First-principles data

At the DSH+SOC level, trigonal LaLuO₆Y₂ (P3m1, trigonal) (biaxially strained by -1% in the (0001) plane) shows a calculated direct gap E_g,dir of 6.977 eV. According to HSE, trigonal O₆PbSrTe (P312, trigonal) (shear strain of +3% between the [0001] and [11-20] directions) has a calculated direct gap E_g,dir of 3.443 eV. According to rMGGAC, orthorhombic ordered In₀.₂₅Al₀.₇₅P₀.₇₅As₀.₂₅ (Pmm2, orthorhombic) (at 4.5 GPa) (remark: doubtful: the run may have ended in a false, metastable or unconverged electronic or spin state) has a calculated direct gap E_g,dir of 2.127 eV. According to HSE, monoclinic LiNaSe₃Zr (C2/m, monoclinic) (biaxially strained by +0.8% in the (001) plane) has a calculated direct gap E_g,dir of 2.162 eV, an E(ε) − E(0) of 0.834 meV atom⁻¹ and a mean in-plane stress σ_∥ (positive = tensile) of 0.738 GPa. At the HSE level, MgCd2Hg2Se5 (Imm2) (on the lattice of MgCd2Hg2S5) shows a calculated direct gap E_g,dir of 1.286 eV. According to MS-B86bl, monoclinic ordered InGaS₂.₅Se₀.₅ (C2, monoclinic) has a calculated direct gap E_g,dir of 0.310 eV. At the HSE06+D3(BJ) level, orthorhombic ScTe₃Tl (Cmc2₁, orthorhombic) (with the lattice vectors of ScInTe₃) shows a calculated direct gap E_g,dir of 0.548 eV. According to GGA-PBEsol, rhombohedral CdF₆Pt (R-3, rhombohedral) has a calculated direct gap E_g,dir of 2.198 eV. According to HSE12, rhombohedral AsCdGaS (R3m, rhombohedral) (biaxially strained by +2% in the (0001) plane) has a calculated direct gap E_g,dir of 1.543 eV. At the r2SCAN+D3(BJ)-ATM level, monoclinic CuKMgS₂ (P2/c, monoclinic) (shear strain of +3% between the [001] and [010] directions) shows a calculated direct gap E_g,dir of 2.793 eV. According to HSE, tetragonal ordered Sc₀.₂₅Ga₀.₂₅Al₀.₅N (P-42m, tetragonal) has a calculated direct gap E_g,dir of 4.726 eV. As measured, unstrained KSbS2 (C2/c) has a band gap of 1.67 eV (polycrystal, 300 K, database entry flagged as not calculated). At the DFT-LDA level, KSbS2 (C2/c) (+1.5% uniaxial strain along [010], other dimensions held) shows a calculated direct gap E_g,dir of 1.574 eV.